Calculated properties

When wurtzite MgTe [P6_3mc] is calculated with vdW-DF3-opt2, the V/N is 33.8 Å^3/atom. Experiment gives it a volume of 32.42 Å³/atom (diffraction).
When Cs2BaMnBr6 [P-3m1] is calculated with PET-OMat-S (machine-learned potential), the V/N is 44.3 Å^3/atom.
We ran PBEsol+D3 on MgCu2S2 [P-3m1] and found that its V/N is 14.7 Å^3/atom.
We ran PBEsol on Zn2GeTe4 [I-42m] (-0.75% [100] uniaxial strain) and found that its V/N is 29.6 Å^3/atom.
We ran SCAN+rVV10 on NbPtS3Se [Pm] and found that its V/N is 19.3 Å^3/atom.
We ran r2SCAN on InAl2NSb2 [Imm2] and found that its V/N is 23.4 Å^3/atom.
We ran HSE06+D3 on YClBr2 [C2/m] (ε_biax = +1.5% in the (001) plane) and found that its V/N is 36.2 Å^3/atom.
When D0c Pt3Al is calculated with HSE06, the V/N is 14.6 Å^3/atom.
We ran PBEsol on MoSiB4 [Immm] and found that its V/N is 8.6 Å^3/atom.
We ran PBEsol on LaSc2AlN4 [Pmmm] and found that its V/N is 12.3 Å^3/atom.
When ordered Hf0.5Zr0.5O2 [P-4m2] (pressure: 5 GPa) is calculated with PET-MAD-S 1.6 (machine-learned potential), the V/N is 10.9 Å^3/atom.
We ran BEEF-vdW on MnIr2 [Cmmm] (+2.4% [010] uniaxial strain) and found that its V/N is 14.2 Å^3/atom.
When W2Ir3Zn [P4/mmm] is calculated with LDA, the V/N is 14.0 Å^3/atom.
When Hf2ZnN [R-3m] is calculated with PBEsol, the V/N is 15.1 Å^3/atom.
When MoP [P-6m2] (+2.4% uniaxial strain along [1-100]) is calculated with rVV10, the V/N is 15.1 Å^3/atom. Experimentally, unstrained MoP (P-6m2) has a volume of 14.35 Å³/atom (diffraction).
We ran PBEsol on CsY2TlSe4 [P-6m2] and found that its V/N is 29.4 Å^3/atom.
When HgZn2STe2 [I-4m2] is calculated with Stillinger-Weber (force field), the V/N is 26.8 Å^3/atom.
We ran PET-OMat-S (machine-learned potential) on Na2MnSnBr6 [R3] and found that its V/N is 30.9 Å^3/atom.
When BaGa2O4 [P21] is calculated with HSE06, the V/N is 15.9 Å^3/atom.
When ZrAuZn4 [P6/mmm] is calculated with r2SCAN+SOC, the V/N is 15.9 Å^3/atom.
We ran PBEsol on Sc2HfO5 [C2/c] and found that its V/N is 12.2 Å^3/atom.
When YScS4 [P-1] is calculated with r2SCAN, the V/N is 21.3 Å^3/atom.
We ran PET-OMat-S (machine-learned potential) on ordered TaGe0.25Sn0.75 [P-43m] and found that its V/N is 29.6 Å^3/atom.
When monoclinic NO2 [P2_1/c] (pressure: 6 GPa) is calculated with PBEsol+D3, the V/N is 9.9 Å^3/atom. In the lab, NO2 (P21/c) at ambient pressure shows a volume of 13.54 Å³/atom (228 K, diffraction).